According to GGA-PBEsol, hcp Hf (space group P63/mmc) has an average DOS within approximately ±0.2 eV of the Fermi level of 0.797 states/eV per atom, an average Fermi velocity of 3.534 10⁵ m/s, an intraband plasma frequency ω_p (isotropic average) of 4.240 eV, an ω_p (basal plane) of 4.153 eV, a ħω_p,c of 4.409 eV and a (ρλ)_avg over directions of 13.56 10⁻¹⁶ Ω m².

According to rSCAN, beta-tin Si has an average DOS within approximately ±0.2 eV of the Fermi level of 0.329 states/eV per atom, an average Fermi velocity of 13.16 10⁵ m/s and an energy relative to the lonsdaleite phase of 413.2 meV/atom.

According to r²SCAN, SrCd2Ga2 (space group I4/mmm) has an average DOS within approximately ±0.2 eV of the Fermi level of 0.325 states/eV per atom.

At the r²SCAN level, rock-salt TaC (space group Fm-3m) (at 8 GPa) shows an average DOS within approximately ±0.2 eV of the Fermi level of 0.295 states/eV per atom, an average Fermi velocity of 10.17 10⁵ m/s, an intraband plasma frequency ω_p (isotropic average) of 8.567 eV and a (ρλ)_avg over directions of 6.900 10⁻¹⁶ Ω m². Measurements on TaC (Fm-3m) at ambient pressure find a plasma energy of 7.9 eV (fit to optical phase data).

According to WC, B2 NiAl (space group Pm-3m) has an average DOS within approximately ±0.2 eV of the Fermi level of 0.408 states/eV per atom and an average Fermi velocity of 7.117 10⁵ m/s.

According to GGA-PBEsol, α-Ti (space group P63/mmc) has an average DOS within approximately ±0.2 eV of the Fermi level of 1.056 states/eV per atom, an average Fermi velocity of 2.618 10⁵ m/s, a Hill shear modulus of 45.18 GPa, a VRH-averaged elastic modulus E of 120.4 GPa, an elastic stiffness coefficient c11 of 179.4 GPa and an elastic stiffness coefficient c12 of 92.91 GPa. When Ti (P63/mmc) is measured, the shear modulus is 43.8 GPa (293 K), the Young's modulus is 103 GPa (in compression), the C11 is 160 GPa (α (hcp), single crystal, 298 K) and the C12 is 90 GPa (α (hcp), single crystal, 298 K).

According to r²SCAN, gamma AlTi has an average DOS within approximately ±0.2 eV of the Fermi level of 0.780 states/eV per atom, an average Fermi velocity of 4.153 10⁵ m/s, an intraband plasma frequency ω_p (isotropic average) of 4.990 eV, an ω_p (basal plane) of 5.175 eV, a ħω_p,c of 4.598 eV and a (ρλ)_avg over directions of 9.143 10⁻¹⁶ Ω m².

At the GGA-PBEsol level, Sc3SnC (space group Pm-3m) shows an average DOS within approximately ±0.2 eV of the Fermi level of 0.490 states/eV per atom, a Hill shear modulus of 87.56 GPa, a VRH-averaged elastic modulus E of 207.3 GPa, an elastic stiffness coefficient c11 of 242.3 GPa, an elastic stiffness coefficient c12 of 42.75 GPa and an elastic stiffness coefficient c44 of 80.25 GPa.

According to GGA-PBE, Zr2VCN2 (space group I4mm) (constrained to the HfZr2CN2 lattice) has an average DOS within approximately ±0.2 eV of the Fermi level of 0.644 states/eV per atom, a spin polarisation near the Fermi level of 57.60 % and a largest local spin magnetic moment μ_spin of 1.443 μ_B.

At the r²SCAN level, Ga2Sr (space group P6/mmm) shows an average DOS within approximately ±0.2 eV of the Fermi level of 0.393 states/eV per atom, an average Fermi velocity of 5.748 10⁵ m/s, an intraband plasma frequency ω_p (isotropic average) of 3.879 eV, an ω_p (basal plane) of 4.344 eV, a ħω_p,c of 2.720 eV and a (ρλ)_avg over directions of 21.14 10⁻¹⁶ Ω m².

At the GGA-PBEsol level, osbornite (TiN) (pressure: 10 GPa) shows an average DOS within approximately ±0.2 eV of the Fermi level of 0.386 states/eV per atom, an average Fermi velocity of 7.563 10⁵ m/s, a Hill shear modulus of 222.1 GPa, a VRH-averaged elastic modulus E of 548.2 GPa, an elastic stiffness coefficient c11 of 748.5 GPa and an elastic stiffness coefficient c12 of 141.6 GPa. Measurements on TiN (Fm-3m) at ambient pressure find a shear modulus of 210 GPa (polycrystal, 298 K) and a Young's modulus of 450 GPa (298 K). Measurements on TiN (cubic, Fm-3m) at ambient pressure find a C11 of 631 GPa and a C12 of 165 GPa.

According to r²SCAN, AuCu3-type YIn3 (space group Pm-3m) has an average DOS within approximately ±0.2 eV of the Fermi level of 0.420 states/eV per atom and an average Fermi velocity of 7.552 10⁵ m/s.

According to GGA-PBEsol, TiTaC2 (space group R-3m) has an average DOS within approximately ±0.2 eV of the Fermi level of 0.294 states/eV per atom, an average Fermi velocity of 6.757 10⁵ m/s, a Hill shear modulus of 219.7 GPa, a VRH-averaged elastic modulus E of 530.3 GPa, an elastic stiffness coefficient c11 of 591.6 GPa and an elastic stiffness coefficient c12 of 149.2 GPa.

At the GGA-PBEsol level, Ga2Y (space group P6/mmm) shows an average DOS within approximately ±0.2 eV of the Fermi level of 0.411 states/eV per atom, an average Fermi velocity of 6.397 10⁵ m/s, an intraband plasma frequency ω_p (isotropic average) of 4.879 eV, an ω_p (basal plane) of 5.159 eV, a ħω_p,c of 4.265 eV and a (ρλ)_avg over directions of 14.40 10⁻¹⁶ Ω m².

At the GGA-PBEsol level, HfTiC2 (space group P4/mmm) shows an average DOS within approximately ±0.2 eV of the Fermi level of 0.152 states/eV per atom, an average Fermi velocity of 5.273 10⁵ m/s, a Hill shear modulus of 185.0 GPa, a VRH-averaged elastic modulus E of 445.7 GPa, an elastic stiffness coefficient c11 of 491.9 GPa and an elastic stiffness coefficient c12 of 153.4 GPa.

According to GGA-PBEsol, Hf2Si (space group I4/mcm) has an average DOS within approximately ±0.2 eV of the Fermi level of 0.408 states/eV per atom, an intraband plasma frequency ω_p (isotropic average) of 3.616 eV, an ω_p (basal plane) of 2.797 eV, a ħω_p,c of 4.857 eV, a (ρλ)_avg over directions of 18.84 10⁻¹⁶ Ω m² and a ρλ figure of merit for basal-plane transport of 29.22 10⁻¹⁶ Ω m².

According to rVV10, Ir2Sr (space group Fd-3m) ((001) plane strained biaxially by -3%) has an average DOS within approximately ±0.2 eV of the Fermi level of 0.967 states/eV per atom.

According to GGA-PBEsol, NbO (space group Pm-3m) (pressure: 6 GPa) has an average DOS within approximately ±0.2 eV of the Fermi level of 0.360 states/eV per atom, a Hill shear modulus of 164.7 GPa, a VRH-averaged elastic modulus E of 415.8 GPa, an elastic stiffness coefficient c11 of 632.5 GPa, an elastic stiffness coefficient c12 of 120.6 GPa and an elastic stiffness coefficient c44 of 121.7 GPa.

At the AM05 level, HfZrC2 (space group P-6m2) shows an average DOS within approximately ±0.2 eV of the Fermi level of 0.095 states/eV per atom.

According to r²SCAN, fcc Pd ((001) plane strained biaxially by +2.25%) has an average DOS within approximately ±0.2 eV of the Fermi level of 1.994 states/eV per atom, an average Fermi velocity of 3.012 10⁵ m/s, an intraband plasma frequency ω_p (isotropic average) of 7.320 eV, an ω_p (basal plane) of 7.323 eV, a ħω_p,c of 7.315 eV and a (ρλ)_avg over directions of 4.417 10⁻¹⁶ Ω m². In experiments on unstrained Pd (Fm-3m), the plasma energy is 5.5 eV and the plasma energy is 6.5 eV (crystalline, Drude range up to 0.16 eV, damping 0.16 eV, optical).

According to r²SCAN+SOC, RuTaNbC (space group P-6m2) has an average DOS within approximately ±0.2 eV of the Fermi level of 0.570 states/eV per atom.

According to r²SCAN, rock-salt LaTe (space group Fm-3m) (-4.5% biaxial strain in the (111) plane, other dimensions held) has an average DOS within approximately ±0.2 eV of the Fermi level of 0.588 states/eV per atom, an average Fermi velocity of 7.296 10⁵ m/s, a ΔE vs. the undeformed cell of 57.71 meV/atom and an average in-plane stress (tensile positive) of -6.643 GPa.

At the LDA (VWN) level, LaZn (space group Pm-3m) (-1.5% biaxial strain in the (110) plane, other dimensions held) shows an average DOS within approximately ±0.2 eV of the Fermi level of 0.983 states/eV per atom and an average Fermi velocity of 4.596 10⁵ m/s.

At the r²SCAN level, L21 SnPd2Ti shows an average DOS within approximately ±0.2 eV of the Fermi level of 0.582 states/eV per atom and an average Fermi velocity of 3.720 10⁵ m/s.

According to r²SCAN, tetragonal TiH2 has an average DOS within approximately ±0.2 eV of the Fermi level of 0.336 states/eV per atom, an intraband plasma frequency ω_p (isotropic average) of 3.247 eV, an ω_p (basal plane) of 3.182 eV, a ħω_p,c of 3.373 eV, a (ρλ)_avg over directions of 15.90 10⁻¹⁶ Ω m² and a ρλ figure of merit for basal-plane transport of 16.59 10⁻¹⁶ Ω m².

According to vdW-DF2, Nb2CN (space group P3m1) has an average DOS within approximately ±0.2 eV of the Fermi level of 0.796 states/eV per atom and an average Fermi velocity of 3.281 10⁵ m/s.

According to r²SCAN, InScBiN3 (space group I4mm) (constrained to the YScInN3 lattice) has an average DOS within approximately ±0.2 eV of the Fermi level of 0.073 states/eV per atom.

At the AM05 level, phi-In2Ag (+1% biaxial (001) strain at constant perpendicular cell length) shows an average DOS within approximately ±0.2 eV of the Fermi level of 0.402 states/eV per atom.

At the LDA level, AuLi3 (space group Fm-3m) (ε_[001] = -3%, uniaxial) shows an average DOS within approximately ±0.2 eV of the Fermi level of 0.321 states/eV per atom, an average Fermi velocity of 7.411 10⁵ m/s, a ΔE vs. the undeformed cell of 0.171 meV/atom and a uniaxial stress σ (positive in tension) of -0.176 GPa.

At the GGA-PBE level, IrO2 (space group P42/mnm) ((001) plane strained biaxially by -2.4%) shows an average DOS within approximately ±0.2 eV of the Fermi level of 0.454 states/eV per atom.

At the LDA level, cubic ZrC shows an average DOS within approximately ±0.2 eV of the Fermi level of 0.152 states/eV per atom and an average Fermi velocity of 5.637 10⁵ m/s.

At the LDA level, rutile OsO2 shows an average DOS within approximately ±0.2 eV of the Fermi level of 0.457 states/eV per atom.